Task: estimate the HSE06 result for the (210) surface plane of cubic InAl3Sb4 in P-43m (Sb-terminated, with InAl beneath, from the bulk band edges).
Answer: EA 3.2 eV

Task: estimate the r²SCAN result for the (101) surface plane of tetragonal Ga2SiSe in I-42d (terminated by half a layer of Ga, with Se beneath, from the bulk band edges).
Answer: EA 3.6 eV

Q: What does HSE06 give for migration of the silver interstitial in ordered crystalline InGaZnO4 in P2/m (q=+2, unpaired electrons: 1) (remark: In r2SCAN a form with the displaced host atom further from the guest, or the host further rearranged, lies up to 0.2 eV below the lowest compact form)?
A: The energy barrier for migration along [0 1 0] is 0.76 eV.

Q: What does r²SCAN give for B on Si's site next to C on Si's site in β-Si3N4 in P63/m?
A: The ΔE relative to the closest pair (lowest found, q = -1, d = 3.89 Å) is -0.07 eV.

Q: What does r²SCAN give for the (001) surface plane of monoclinic Mg2PdGa2 in C2/m (MgGa-terminated, with MgPd beneath)?
A: The electron work function is 3.9 eV.

Q: What does HSE06 give for the (31-1) surface plane of monoclinic CaN in C2/m (Ca-terminated, with CaN2 beneath, from the bulk band edges)?
A: The ionisation energy is 3.0 eV.

Task: estimate the r²SCAN result for the (110) surface plane of kesterite Cu2MgSnSe4 (Se-terminated, with CuMg beneath).
Answer: electron work function 5.4 eV

Task: estimate the r2SCAN+rVV10 result for the (10-1) surface of Na3YBr6 in P21/c (ending in Br over Br, from the bulk band edges).
Answer: EA 2.8 eV

Task: estimate the r2SCAN+U result for the (001) surface plane of monoclinic Ca2GaMoO6 in P21/c (terminated by 2 O, with GaMo beneath, from the bulk band edges).
Answer: ionisation energy 5.2 eV

Task: estimate the HSE06 result for the (001) surface plane of orthorhombic SrCu3O4 in Cmmm (terminated by half a layer of Sr, with Cu3O4 beneath, from the bulk band edges).
Answer: EA 0.1 eV

Q: What does HSE06 give for the Bi(Ge)–C(Ge) complex in Ge?
A: The pair binding energy for Bi(Ge)^{+} + C(Ge)^{0} -> (Bi(Ge)-C(Ge))^{+} (positive means attraction) is 0.04 eV, the pair binding energy for Bi(Ge)^{+} + C(Ge)^{0} + e⁻ -> (Bi(Ge)-C(Ge))^{0} (positive means attraction) is 0.34 eV and the pair binding energy for Bi(Ge)^{+} + C(Ge)^{0} + 2 e⁻ -> (Bi(Ge)-C(Ge))^{-} (positive means attraction) is 0.44 eV.

Task: estimate the r2SCAN+rVV10 result for the random-alloy phase of InxAl1−xSb (x = 0.756) in F-43m.
Answer: cell volume per atom 33 Å^3/atom

Q: What does r²SCAN give for the (01-12) surface plane of rhombohedral Ba4HfRu3O12 in R-3m (BaO-terminated, with BaO2 beneath)?
A: The computed E_gap at the surface is 0.34 eV.

Task: estimate the r²SCAN result for the (10-11) surface plane of rhombohedral Ag2NiCr3Se8 in R-3m (terminated by half a layer of Cr, with Ag beneath).
Answer: Δz of surface Cr (positive away from the slab center) -0.40 Å

Q: What does r2SCAN+rVV10 give for the (010) surface plane of triclinic Y5GaS9 in P-1 (terminated by half a layer of S, with S beneath)?
A: The surface energy is 1.0 J/m2.

Q: What does r²SCAN give for an isolated P impurity in orthorhombic Y4C5 in Pbam (remark: it replaces C; with a chemical potential of -0.58 eV for the replaced atom)?
A: The heat of solution with respect to the pure elemental solute is -2.52 eV.

Q: What does r2SCAN+rVV10 give for trigonal BaCu2GeSe4 in P3121?
A: The nearest-neighbour Ge–Se distance is 2.38 Å, the nearest-neighbour Cu–Se distance is 2.42 Å and the nearest-neighbour Ba–Se distance is 3.30 Å.

Q: What does r2SCAN+rVV10 give for the (110) surface plane of orthorhombic HgZnSe2 in Pna21 (Se-terminated, with Zn beneath, from the bulk band edges)?
A: The ionisation energy is 5.7 eV.

Q: What does r2SCAN with HSE06 band edges give for O vacancy in ZnTa2O6 in Pbcn (site 8d at 0.22 0.46 0.57) (remark: further charges may be stable)?
A: The charge-state transition level (0/2+) referenced to the VBM is 3.54 eV and the charge-state transition level (0/2+) under the CBM is 1.11 eV.

Q: What does r²SCAN give for the (110) surface of tetragonal SrSnO3 in I4/mcm (ending in Sr2O2 over O, from the bulk band edges)?
A: The ionisation energy is 4.7 eV.
When SrSnO3 (Pnma) is measured, the ionisation energy is 7.923 eV (film, 11 nm, in situ UPS).

Task: estimate the HSE06 result for the Ga(Hf)–Mg(Hf) complex in monoclinic HfZrO4 in Pc (compositionally ordered alloy) (remark: the host may rearrange around Ga_Hf–Mg_Hf(0)).
Answer: total magnetization for charge state q = 0 1 μ_B

Task: estimate the r²SCAN result for the (332) surface plane of tetragonal CaZr(AsO4)2 in I-4m2 (O-terminated, with O and 2 O beneath, from the bulk band edges).
Answer: ionisation energy 7.5 eV

Task: estimate the r2SCAN+rVV10 with HSE06 band edges result for V(Be) in orthorhombic Hg2BeTe3 in Cmc21 (growth conditions giving the lowest defect formation energy) (remark: further charges may be stable).
Answer: E_form (E_F at midgap) 0.22 eV

Task: estimate the r2SCAN with HSE06 band edges result for Cl on O's site in MoO3 in P63/m (site 6h at 0.01 0.28 0.25) (remark: further charges may be stable).
Answer: no. of unpaired electrons for defect charge +1 0.00 and no. of unpaired electrons for defect charge 0 1

Q: What does r2SCAN with HSE06 band edges give for Sb on Sn's site in Ta2RuPtSn2 in I-42d (in the growth that favours it most) (remark: further charges may be stable)?
A: The E_form (E_F at midgap) is 0.10 eV.

Task: estimate the RPA+ on HSE06's orbitals result for Au migration by the interstitial mechanism in SiC (4H, charge +1) (remark: r2SCAN's value in the smaller cell, where this and the later corrections are taken, differs from the larger cell's by 0.27 eV; this method missed its lab check).
Answer: migration energy barrier E_m within the (0 0 1) plane 0.80 eV

Q: What does HSE06 give for Fe on Te's site in Bi2O2(TeO3) in Aem2?
A: The charge-state transition level (-/2+) referenced to the VBM is 0.84 eV, the charge-state transition level (-/2+) under the CBM is 2.30 eV, the charge-state transition level (2-/-) referenced to the VBM is 2.02 eV and the charge-state transition level (2-/-) under the CBM is 1.12 eV.

Task: estimate the HSE06 result for Mg(Y) in tetragonal YOF in P4/nmm (remark: further charges may be stable).
Answer: charge-state transition level (-/0) referenced to the VBM 0.84 eV and charge-state transition level (-/0) under the CBM 5.80 eV

Task: estimate the r²SCAN result for the (10-11) surface plane of hexagonal LiDySn in P63mc (terminated by half a layer of Li, with 2 Sn and LiDy4 beneath and, on the other side, terminated by half a layer of Li, with Sn beneath).
Answer: mean specific surface energy 1.12 J/m2 and isotropic part of the mean tensile surface stress 0.4 N/m

Q: What does RPA+ on r2SCAN's orbitals give for migration of the tantalum interstitial in ordered zincblende SiGe (q=+1, unpaired electrons: 2) (remark: r2SCAN's gap at that k-point is only 0.44 eV in one structure, and the RPA is unsure at small gaps)?
A: The activation energy for 3D migration is 2.13 eV.

Q: What does HSE06 give for the (001) surface of Ca2ZnN2 in I4/mmm (ending in Ca over N, from the bulk band edges)?
A: The ionisation energy is 2.5 eV.

Q: What does r2SCAN with HSE06 band edges give for Ce(Sc) in cubic ScF3 (growth conditions giving the lowest defect formation energy)?
A: The E_form (E_F at midgap) is 1.08 eV.